When Nb2Rh6B (#123) is calculated with DFT-r2SCAN, the magnetic moment per atom is 0.00 μ_B/atom.
We ran DFT-r2SCAN on Li6BiH2I (#194) and found that its ε∞ (r2SCAN) is 6.47.
When Cr6ThO8 (#65) is calculated with DFT-HSE06, the magnetic moment per atom is 0.00 μ_B/atom.
When anhydrous magnesium chloride (#60) is calculated with vdW-DF-cx, the average volume per atom is 21.3 Å^3/atom. When MgCl2 (P-3m1) is measured, the volume is 22.68 Å³/atom (diffraction).
We ran DFT-r2SCAN on strontium metaniobate (#25) and found that its average volume per atom is 13.8 Å^3/atom. In experiments on SrNb2O6 (P21/c), the volume is 13.18 Å³/atom (diffraction).
When Pb2RuI6 (P21/c) is calculated with r2SCAN+rVV10, the D_calc is 6.90 g/cc, the energy relative to competing phases is 47 meV atom⁻¹ and the cohesive energy (E_coh) is 2.89 eV atom⁻¹.
We ran DFT-r2SCAN on ErPdB4 (#51) and found that its D_calc is 8.10 g/cc and its DOS at EF is 0.205 per eV per atom.
We ran DFT-r2SCAN on Ni2MnSn (#123) and found that its D_calc is 8.81 g/cc, its energy relative to competing phases is 32 meV atom⁻¹, its cohesive energy (E_coh) is 4.17 eV atom⁻¹ and its DOS at EF is 0.45 per eV per atom.
When SrMgSn (#186) is calculated with DFT-HSE06, the calculated band gap is 0.00 eV.
We ran a learned potential, which relaxed it where DFT didn't on Zr3Mo2Ga3B (#193) and found that its volume from machine-learning force field relaxation without DFT refinement is 16.17 Å^3/atom, its energy of formation from structural optimisation using only a machine-learning force field is -0.578 eV atom⁻¹ and its ΔE_hull from MLFF-only structural relaxation is 20 meV atom⁻¹.
We ran r2SCAN+rVV10 on lutetium tellurate (#18) and found that its D_calc is 8.12 g/cc, its energy relative to competing phases is 23 meV atom⁻¹ and its cohesive energy (E_coh) is 5.99 eV atom⁻¹.
We ran r2SCAN+rVV10 on MnRuP (#129) and found that its magnetic moment per atom is 0.00 μ_B/atom.
When LiBi4CoO8 (#2) is calculated with r2SCAN+U, the average volume per atom is 13.8 Å^3/atom.
We ran r2SCAN+rVV10 on Hg2MnTe3 (P3m1) and found that its maximum local magnetic moment is 4.36 Bohr magnetons, its net magnetization is 0.00 T and its energy by which FM order is favored over the best competing order is -41 meV per magnetic atom.
When Na2CuBi (Cmcm) is calculated with DFT-HSE06, the calculated band gap is 0.92 eV.
We ran r2SCAN+rVV10 on La2ThSnSe3 (Cc) and found that its average volume per atom is 27.4 Å^3/atom.